Computed values

At the GGA-PBEsol level, a sheet of FeGaO2I2 (remark: doubtful) shows a valence band maximum below the vacuum level of 5.29 eV.
According to GGA-PBEsol, Ga₃AlAs₄ (R3m) (+1.5% uniaxial strain along [1-100]) has an atomic volume of 22.9 Å^3/atom.
At the GFN1-xTB (tight binding) level, B₃NAs₂ (Imm2) (remark: doubtful) shows a CBM effective mass of 0.56 mₑ.
As measured, unstrained Ba2YNbO6 (Fm-3m) has a band gap of 3.8 eV (powder, diffuse reflectance). At the HSE06@PBE level, Ba₂YNbO₆ (Fm-3m) (+0.75% uniaxial strain along [111]) shows a computed direct gap Eg,dir of 4.799 eV.
According to GGA-PBEsol, PbAs₂O₆ (P-31m) (at 10 GPa) has a relative volume change of -7.028 %.
As measured, CdP2 (Pna21) has a volume of 23.07 Å³/atom (diffraction). According to PET-MAD-S 1.6 (machine-learned potential), CdP₂ (Pa-3) has an atomic volume of 21.5 Å^3/atom.
According to GGA-PBE, Cs₂ZrF₄I₂ (P4/mmm) (on the lattice of Cs2ZrF4Br2) has a nearest-neighbor distance averaged over all atoms of 2.641 Å and an I-site bond length averaged over the 8 nearest neighbours of 3.467 Å.
At the PBE+D3 level, NaTlSb₂Se₄ (C2/m) shows an E_form of -0.55 eV per atom.
According to HSE06@PBE, YIn₂AlO₆ (R3) (+1.6% uniaxial strain along [0001], other dimensions held) has a computed band-gap energy of 3.81 eV.
According to GGA-PBEsol, Pb₃HfTi₂O₉ (Pmm2) (remark: without LO-TO splitting) has a highest-frequency Γ mode without LO–TO splitting of 722 cm^-1.
According to rev-vdW-DF2, WMo₃S₄Te₄ (P3m1) (-0.75% uniaxial strain along [11-20]) has an atomic volume of 21.4 Å^3/atom.
According to MACE-MPA-0 (machine-learned potential), ZrMoS2 (Pmm2) has an atomic volume of 16.0 Å^3/atom.